Simulation summary

compound; symmetry; system; functional; remark; result; experimental value
GaMgLiO3; Imm2; -; DFT-PBEsol; -; formation energy per atom -2.28 eV/atom; -
Al2NbZr3C2; P3m1; -; hybrid DFT (HSE06); -; N(E) within ~0.2 eV of EF 0.260 states/eV per atom; -
RbNa2Bi; Fm-3m; -; CAM-B3LYP; -; computed Eg 2.51 eV; -
MgCaSi3; Pmn21; -; DFT (r2SCAN); -; "crystallographic density Dx 2.189 g/cc; average nearest-neighbor distance ⟨dNN⟩ 2.534 Å; length of lattice vector a 4.148 Å; b-axis length 8.119 Å; c-axis lattice parameter 6.697 Å; average distance from the Si site to the atoms in its nearest-neighbour shell 2.397 Å"; -
GaSn2La3; P-3m1; -; DFT (LDA); -; computed Eg 0.00 eV; -
Ti2Ru3Al; Cmmm; -; DFT (r2SCAN); -; computed Eg 0.00 eV; -
PtCuCaSi2; I-4m2; +2.4% biaxial strain parallel to (001), zero out-of-plane strain; PET-OMAD-S (machine-learned potential); -; "total energy per atom referenced to zero strain 12.78 meV atom⁻¹; average in-plane stress (tensile positive) 4.961 GPa"; -
SnGeAs2; Cm; -; r2SCAN+rVV10; doubtful: it includes the strain energy of another functional's geometry; formation energy per atom -0.05 eV/atom; -
La2Ba2O2S3; C2/m; -; hybrid DFT (HSE06); -; volume per atom 26.4 Å3/atom; -
Ni2TaTi3; Fmm2; -; mBEEF; doubtful: it includes the strain energy of another functional's geometry; formation energy per atom -0.29 eV/atom; -
In4P3N; Cm; -; SevenNet-0 (machine-learned potential); without LO-TO splitting; top zone-centre optical mode 401 1/cm; -
KLiCdS2; I-4m2; -; DFT-PBEsol; -; formation energy per atom -1.05 eV/atom; -
RbK2PS4; I-42m; -; DFT (r2SCAN); -; computed smallest valence-to-conduction band gap at the same k-point 3.034 eV; -
GaScN2; R-3m; -2% [0001] uniaxial strain; DFT-PBEsol; -; volume per atom 10.2 Å3/atom; -
Sb3S2; R-3m; -; DFT (r2SCAN); -; formation energy per atom -0.08 eV/atom; -
cubic antiperovskite Ca3GeO; Pm-3m; -; hybrid DFT (HSE06); -; volume per atom 21.0 Å3/atom; volume 21.14 Å³/atom (diffraction)